DFT results

HSE06 run on Pb3Hg2S4Te (Imm2) finished: computed smallest direct gap = 1.462 eV
r2SCAN run on RbHg₂ScTe₄ (I222, no. 23), [010], [100] shear strain component = +1.5% finished: computed smallest direct gap = 1.839 eV
PBE0 run on BaCaBiF (P4/nmm) finished: computed smallest direct gap = 2.357 eV
r2SCAN+D3(BJ) run on CH₄N₂Te (P2₁/c, no. 14) finished: computed smallest direct gap = 3.649 eV
LDA run on SnGeSi6 (I-4), +1.2% biaxial strain in the (100) plane finished: computed smallest direct gap = 0.436 eV
DSH run on selenious anhydride (SeO₂) (Pmc2₁, no. 26) finished: computed smallest direct gap = 6.791 eV, median energy of the optical transitions = 10.12 eV
M11 run on Rb₂ZnSnTe₄ (I-42m, no. 121) finished: computed smallest direct gap = 5.967 eV
HISS run on C2Br3N (Cmc21), at 3 GPa finished: computed smallest direct gap = 4.504 eV, hole mass (harmonic mean over directions) = 1.181 m_e
HSE06 run on HgZn₄S₃Se₂ (Imm2, no. 44) finished: computed smallest direct gap = 1.831 eV
PBEsol+D3(BJ) run on RbMg₄Sb₃ (P4/mmm, no. 123) finished: computed smallest direct gap = 1.111 eV
HSE06+D3 run on In₂Ga₄Te₅Se (Cm, no. 8), ε_biax = -1.5% in the (010) plane finished: computed smallest direct gap = 1.493 eV, energy relative to the unstrained cell = 2.229 meV/atom, mean in-plane stress, positive in tension = -0.971 GPa
B1WC run on Se₂Br (C2/m, no. 12) finished: computed smallest direct gap = 1.615 eV
PBEsol run on La₂YScO₆ (P2₁/c, no. 14), +1.6% biaxial strain parallel to (001), zero out-of-plane strain finished: computed smallest direct gap = 4.096 eV
r2SCAN+D4 run on C4H4Cl2 (P-1) finished: computed smallest direct gap = 3.118 eV
HSE06 run on CdHg₄STe₄ (Imm2, no. 44), keeping the MgHg₄STe₄ lattice finished: computed smallest direct gap = 0.158 eV
PBEsol run on Cs2NaYbCl6 (Fm-3m), +2.4% biaxial strain in the (001) plane (remark: 4f levels left out) finished: computed smallest direct gap = 5.265 eV
HSE06 run on Zn₂SnGeAsSb₃ (P1, no. 1), 1 GPa (remark: doubtful) finished: computed smallest direct gap = 0.606 eV
rev-vdW-DF2 run on Sc₆S₂Se₂Te₅ (C2/m, no. 12) finished: computed smallest direct gap = 0.583 eV
r2SCAN+D3(BJ) run on LiTaI₆ (C2/m, no. 12) finished: computed smallest direct gap = 1.029 eV
HSE06 run on PbSrSbBr (R3m, no. 160) finished: computed smallest direct gap = 1.634 eV, median energy of the optical transitions = 3.973 eV
HSE06 run on barium titanium trisulfide (BaTiS₃) (Pm-3m, no. 221) (remark: doubtful) finished: computed smallest direct gap = 0.725 eV; vs observed: BaTiS3 (quasi-1D hexagonal, P63cm): band gap 0.28 eV (optical absorption)
mBJ run on CaSbAsO₆ (P-31m, no. 162), keeping the SrSbAsO₆ lattice finished: computed smallest direct gap = 4.639 eV
r2SCAN+D3(BJ)-ATM run on C₂₆H₁₂F₂N₂O₄ (P2₁/c, no. 14) finished: computed smallest direct gap = 1.759 eV
r2SCAN run on In₂GaAlSb₂As₂ (Cm, no. 8), [001] axis strained uniaxially by +0.8% finished: computed smallest direct gap = 0.278 eV